Crystal; Space group; Case; Theory; Result; experimental value
Al₂NiAu; P3m1; -; PET-OMat-S (machine-learned potential); "isotropic shear modulus μ (Hill approximation) 32.52 GPa; E_VRH 89.46 GPa; c11 148.3 GPa; c12 101.3 GPa; c13 92.08 GPa; c33 221.6 GPa"; -
A15 Cr₃Ge; -; -4.5% biaxial strain parallel to (111), zero out-of-plane strain; r²SCAN; "strain energy per atom 101.8 meV/atom; mean in-plane normal stress in the tension-positive convention -34.44 GPa"; -
RbLiIrCl6; P-31m; -; PET-OMat-S (machine-learned potential); "largest normal-mode wavenumber at the simulation cell's Brillouin-zone center 320.5 cm-1; energy difference ΔE with respect to the P312 ordered configuration 179.2 meV/atom"; -
AlLa₂Si; Amm2; -; GGA-PBEsol; cell volume per atom 26.2 Å^3/atom; -
WAs₂; C2/m; (001) plane strained biaxially by +0.8%; LDA; calculated band gap 0.00 eV; -
Cu₂W₃Ta; Cmmm; +3% [010] uniaxial strain; r²SCAN; "lattice parameter along the a axis 3.214 angstrom; b-axis lattice constant 4.402 angstrom; c 12.83 angstrom; crystal density 15.72 g/cm^3; mean NN distance 2.644 angstrom; shortest Cu nearest-neighbour distance 2.616 angstrom"; -
Pt3Ag2Cu2; C2/m; -; EAM (force field); bulk modulus K 171 GPa; -
GdInS2; R-3m; -; GGA-PBEsol; average electron effective mass 3.29 m_e; -
B1 PuSb; -; +2.25% biaxial strain parallel to (001), zero out-of-plane strain; LDA; net spin moment 2.51 Bohr magnetons per atom; unstrained PuSb (Fm-3m): saturation moment per atom 0.34 μB (single crystal, 5 K, SQUID magnetization)
ZnCs₂I₄; P2₁/m; -; GGA-PBEsol; average Zn-site bond length (4 nearest neighbors) 2.605 angstrom; -
CrTa₂Ba₃O₉; P3̄m1; -2% [0001] uniaxial strain; r2SCAN-L; "density of electronic states g(E) within roughly 0.4 eV on either side of the Fermi level 0.144 states/eV per atom; near-E_F spin polarization -74.30 %; highest spin moment of any atom 2.366 μB"; -
C₁₂H₁₂N₂Te₂; P1̄; -; HSE06+D3; "lattice parameter along the a axis 6.778 angstrom; b-axis lattice constant 7.741 angstrom; c 7.721 angstrom; crystal density 2.219 g/cm^3; mean NN distance 1.216 angstrom"; -